Calculated properties

Compound & Symmetry & System & Theory & Remark & Result & experimental value \\
\hline
trigonal CaMnF$_6$ & P312, No. 149 & neutral F-site vacancy (V$_{F}$), 24-atom supercell & GGA-PBEsol & - & total spin magnetic moment of the cell 10 μB; largest single-site spin moment (m$_{max}$) 3.219 μB & - \\
triclinic RbCl$_3$(100) & P$\bar{1}$, No. 2 & slab thickness = 11.0 Å & GGA-PBEsol & - & ionization potential (IP) 6.82 eV & - \\
RbPbTlBr6 & P312 & (11-20) surface, 7.5 Å film & mBEEF & - & conduction band minimum below the vacuum level 5.08 eV & - \\
monoclinic Ba$_4$SbBr$_5$(010) & C2/m, No. 12 & slab thickness = 9.8 Å & mBEEF & doubtful: it includes the strain energy of another functional's geometry & surface formation energy 0.36 J/m² & - \\
ZrIn2Al & I4/mmm & (100) surface, 8.2 Å film & r²SCAN+D3(BJ) & - & surface formation energy 1.64 J/m² & - \\
L21 MnCo$_2$Ge & - & - & LDA & - & near-Fermi-level density of states (DOS, window half-width ≈ 0.4 eV) 0.507 states/eV per atom; spin polarization around the Fermi energy 29.24 %; largest single-site spin moment (m$_{max}$) 2.883 μB & ordered moment = 3.25 μB (for Mn, XMCD) \\
FePd5Cu6 & Immm & (001) surface, 5.7 Å film & PBEsol+DMFT & - & highest long-lived on-site d-electron moment in the paramagnetic (PM) phase 2.777 μB; max. instantaneous d moment 2.892 μB & - \\
La2HfRh4Ge3 & P-4m2 & neutral Rh vacancy (site 2 of 3), 30-atom cell & GGA-PBEsol & - & near-Fermi-level density of states (DOS, window half-width ≈ 0.4 eV) 0.626 states/eV per atom & - \\